When MgZnO2 (alloy, P63mc) is measured, the band gap is 4.5 eV (film). revPBE predicts that the (100) surface of MgZnO2 (space group Pmn21) (9.9 Å film) has a calculated band-gap energy of 2.15 eV.
In experiments on bulk PbFCl (P4/nmm), the band gap is 5.2 eV (single crystal, reflection spectroscopy). RPBE gives the matlockite PbFCl (100) surface (10.2 Å thick layer) a calculated band-gap energy of 3.56 eV.